First-principles data

Hf2TiSiO8 (space group I-4m2), -1.2% [110] uniaxial strain by optB88-vdW => cell volume per atom 11.4 Å3/atom
BaAl2HfO6 (space group R32), under 4.5 GPa by PBE => cell volume per atom 10.9 Å3/atom
KSbCuO3 (space group Imm2) by r2SCAN => cell volume per atom 14.0 Å3/atom
CsCl-type CsAu (space group Pm-3m), +2.4% uniaxial strain along [001] by PBE+D4 => cell volume per atom 40.6 Å3/atom [measured: unstrained CsAu (Pm-3m): volume = 38.60 Å³/atom (293 K, diffraction)]
GeZrO3 (space group Pm-3m) by RPBE => cell volume per atom 14.4 Å3/atom
MnFePtNi (space group Pmmm), -1.5% [001] uniaxial strain by PBEsol => cell volume per atom 12.2 Å3/atom
Ba3TaPb2O9 (space group P4/mmm) by SevenNet-l3i5 (machine-learned potential) => cell volume per atom 16.2 Å3/atom
Sc2O3 (space group R-3c), at 4 GPa by MACE-MPA-0 (machine-learned potential) => cell volume per atom 11.7 Å3/atom [measured: Sc2O3 (Ia-3) at ambient pressure: volume = 11.89 Å³/atom (296 K, diffraction)]